DFT results

ordered InSe0.5S0.5 [P-6m2]
functional: r2SCAN+rVV10
calculated band gap Eg: 0.88 eV

hafnium tantalum oxide HfTa3O8 [C2/m]
functional: r²SCAN
average DOS within approximately ±0.4 eV of the Fermi level: 0.403 states/eV per atom

calcium magnesium chloride CaMgCl4 [C2/m]
functional: r2SCAN0
calculated band gap Eg: 7.62 eV

ordered Mg0.5Zn0.5O [R-3m]
functional: GGA-PBEsol
softest optical mode frequency at q = 0 (negative if unstable): 110.5 cm^-1
ε∞ (isotropic average): 4.108
directionally averaged long-wavelength refractive index: 2.027
extraordinary minus ordinary refractive index: -0.039

yttrium scandium aluminum nitride YScAlN3 [Cm], uniaxial strain ε = +1% along [010]
functional: GGA-PBEsol
hole effective mass mh* harmonically averaged over directions: 0.427 m_e
energy difference ΔE with respect to the unstrained lattice: 0.993 meV/atom
uniaxial stress σ (positive in tension): 2.911 GPa

gallium indium phosphide Ga2InP3 [P3m1], -1.5% (0001) biaxial strain
functional: GGA-PBEsol
volume per atom: 21.3 A^3/atom

hafnium zirconium niobium nitride Hf2ZrNb2N5 [I4mm], -0.8% (100) biaxial strain
functional: GGA-PBE
remark: doubtful
energy difference ΔE with respect to the unstrained lattice: 2.594 meV/atom

Ga7AlSb8 [P3m1]
functional: HSE06@PBE
calculated band gap Eg: 0.71 eV

lanthanum lutetium aluminum oxide LaLuAl2O6 [I-42m]
functional: HSEsol
calculated lowest direct bandgap: 5.305 eV

platinum thallium bismuth chloride Pt4Tl2Bi3Cl3, isolated sheet
functional: vdW-DF-cx
remark: doubtful
electron affinity: 3.83 eV

intermetallic HfTa2W2Cr [C2/m]
functional: GGA-PBEsol
softest optical mode frequency at q = 0 (negative if unstable): 97.85 cm^-1

strontium bismuth vanadium oxide Sr2BiVO6 [I4mm]
functional: PBE+U
magnetization M: 0.00 μ_B/atom

full-Heusler FeCo2Ge
functional: GGA-PBE
ΔEf: -0.16 eV atom⁻¹
measured: formation enthalpy -46.39 kJ/mol (powder, 298 K, high-temperature direct synthesis calorimetry)

intermetallic HgBi3 [I4/mmm]
functional: r²SCAN
Fermi-surface average of vF: 10.78 10⁵ m/s

GeSSe [P2_1/m]
functional: PBE+D3(BJ)
average distance from the Ge site to its 6 nearest neighbors: 2.495 Å

Pb2ZrTiO6 [P21/c]
functional: GGA-PBEsol
calculated lowest direct bandgap: 1.335 eV